Simulation summary

[r2SCAN+D3(BJ)-ATM] hexaiodobenzene (C₆I₆), -2.25% biaxial strain in (001), no Poisson relaxation: theoretical Eg = 1.3 eV
[PET-OMat-S (machine-learned potential)] V₃CP (Cmcm), (001) in-plane biaxial strain of +1%: volume per atom = 12 Å³ per atom
[MACE-MPA-0 (machine-learned potential)] SnZrCu₄Te₆ (Cm): E_f = -0.2 eV/atom
[OFR2] AgV₇ (I4/mmm): volume per atom = 14 Å³ per atom
[r²SCAN] TlSe-type InGaSe2 (I4/mcm): volume per atom = 26 Å³ per atom
[PBEsol] LuHOSe (P21/m): lowest zone-center optical phonon frequency (negative if imaginary) = 69.64 1/cm, one-third of the trace of the high-frequency dielectric tensor = 5.846, direction-averaged n(0) = 2.418
[r2SCAN-L] Cs6H2ClF3 (Cm) (remark: doubtful: it includes the strain energy of another functional's geometry): E_f = -1.8 eV/atom
[PET-OMat-S (machine-learned potential)] Ni₃Ru₄ (I4/mmm): single-crystal elastic constant C44 = 168.1 GPa, Voigt-Reuss-Hill Poisson ratio ν_VRH = 0.282, longitudinal wave velocity of the polycrystalline aggregate = 6.099 km/s, polycrystalline transverse sound velocity = 3.363 km/s, Debye temperature derived from elastic moduli = 479.3 K
[PBEsol] NiMo₄Ta (P3m1): DOS within ~0.2 eV of EF = 1.119 states/eV per atom
[PET-OMat-S (machine-learned potential)] AuCuSc₄Hf₂ (Pmmm), +1.5% shear, axes [010] and [001]: total energy per atom referenced to zero strain = 0.798 meV atom⁻¹, shearing stress = 0.814 GPa
[HISS] SnZrSSe₃ (Cm), (100) in-plane biaxial strain of +0.8% (remark: doubtful): theoretical Eg^dir = 0.958 eV
[HSE06] AlAuSe₂ (R3̄m): theoretical Eg^dir = 2.620 eV
[PBEsol] GaFeY (P4/nmm): volume per atom = 18 Å³ per atom
[r2SCAN+D3(BJ)] fcc Ar (Fm3̄m), (111) in-plane biaxial strain of +0.8% (remark: doubtful): hole effective mass (harmonic mean over directions) = 2.941 m_0
[r2SCAN+D3(BJ)] Mo₂WS₂Se₄ (Cm): a-axis length = 15.91 Å, cell parameter along the b axis = 3.263 Å, lattice parameter c = 7.425 Å, ρ_calc = 7.091 g/cm^3, average nearest-neighbour interatomic distance = 2.467 Å, conventional unit cell angle β = 113.3 degrees
[HISS] GeSnC (P2/c): theoretical Eg = 0.0 eV
[PBEsol] epsilon-TiO, (0001) in-plane biaxial strain of -0.75%: volume per atom = 10 Å³ per atom; vs experimental value: unstrained TiO (Fm-3m): volume = 9.11 Å³/atom (diffraction)
[r²SCAN] HgZn₅S₆ (P1), cell parameters taken from Zn₅HgSe₆: theoretical Eg = 1.6 eV
[rVV10] C₄H₅BrN₂O (P1̄), P = 1 GPa: lowest zone-center optical phonon frequency (negative if imaginary) = 40.52 1/cm
[HSE06] Ag₄ZnMgSi₂S₈ (Amm2): theoretical Eg = 2.4 eV
[HSE06] ordered Sn₀.₂Si₀.₈ (I4̄m2), (001) in-plane biaxial strain of -2%: theoretical Eg^dir = 0.902 eV
[LDA] Nb8Re (I4/mmm), at 8 GPa: theoretical Eg = 0.0 eV
[PBEsol] Sb₉Se₄S₂ (P1̄): E_f = -0.1 eV/atom
[r²SCAN] CoPd₆Si₇ (P4/mmm), cell parameters taken from Ni₆CoSi₇: DOS within ~0.4 eV of EF = 0.261 states/eV per atom